Computed values

According to LDA, SnGe2SeTe2 (010) (Cm, #8) (d_slab = 6.3 Å) has an electron affinity (EA) of 4.28 eV.
According to LDA, a freestanding sheet of MnBi2P2I2 (R-3m, #166) (number of layers: 1) has a work function of 4.98 eV.
According to MACE-MPA-0+D3(BJ) (machine-learned potential), SnSiGeN4 (P21/m) has a bulk modulus K of 169 GPa.
According to SevenNet-0 (machine-learned potential), strontium lead fluoride (SrPb2F6) (P-3m1, #164) has a G_VRH of 26.18 GPa, a Young's modulus (Voigt–Reuss–Hill average) of 68.68 GPa, an elastic stiffness coefficient c11 of 95.56 GPa, an elastic stiffness coefficient c12 of 43.36 GPa, an elastic stiffness coefficient c13 of 44.81 GPa and an elastic stiffness coefficient c33 of 90.42 GPa.
According to PBE+D3(BJ), a neutral O interstitial in selenium (P3_121, #152) (referenced to the elemental phases, 27 atoms per supercell, biaxial ε∥ = -0.8% in (0001)) (remark: doubtful: it includes the strain energy of another functional's geometry) has an energy of formation of -0.03 eV.
At the r2SCAN level, Si7Ge (R3, #146) shows an average DOS within approximately ±0.4 eV of the Fermi level of 0.080 states/eV per atom and a mixing energy relative to Si and Ge in the Ia-3 structure of 6.155 meV atom⁻¹.
In experiments on AlH3 (Pnnm), the volume is 9.52 Å³/atom (293 K, diffraction). At the PET-OMAD-S+D3(BJ) (machine-learned potential) level, AlH3 (R-3c) shows a volume per atom of 7.6 A^3/atom.
According to PBE, tantalum gallium germanide (Ta6GaGe) (Pm-3, #200) has a theoretical density of 14.62 g/cc, a ⟨dNN⟩ of 2.668 Å, an average distance from Ge to its 12 nearest neighbors of 2.899 Å and an average distance from Ga to its 12 nearest neighbors of 2.900 Å.
At the LDA+U level, tungsten chromium molybdenum oxide (W2CrMoO12) (Cm, #8) (remark: doubtful) shows a direction-averaged hole mass mh (harmonic mean) of 1.689 m_e.
According to PBE+D3(BJ), Zn3SSeTe (010) (Cm, #8) (d_slab = 8.2 Å) has an electron affinity (EA) of 3.67 eV.
According to EAM (force field), FeCo5 (P2/m) has a volume per atom of 11.2 A^3/atom.
At the PBE level, Se at the I position in Ba2OI2 (Ibam, #72) (with 12.5% selenium) shows a total spin magnetic moment of the cell of 0.999 Bohr magnetons and a max. atomic spin moment ms of 0.407 Bohr magnetons.
At the WC level, Ge at the Al position (site 2 of 3) in alumina (R-3, #148) (with 6.25% germanium) shows a total spin magnetic moment of the cell of 0.999 Bohr magnetons and a max. atomic spin moment ms of 0.336 Bohr magnetons.
According to PBE, a neutral Se vacancy (site 5 of 7) in Hf3TaSe7Te (P3m1) (36-atom cell, from the pure elements) (remark: doubtful: it includes the strain energy of another functional's geometry) has an energy of formation of 3.66 eV.
According to LDA, the (100) facet of AgNiIn intermetallic (I4mm, #107) (d_slab = 9.4 Å) has a specific surface energy of 1.52 J/m².
Experiment gives GaP (F-43m) a volume of 20.24 Å³/atom (diffraction). According to GFN1-xTB (tight binding), gallium phosphide has a volume per atom of 22.5 A^3/atom.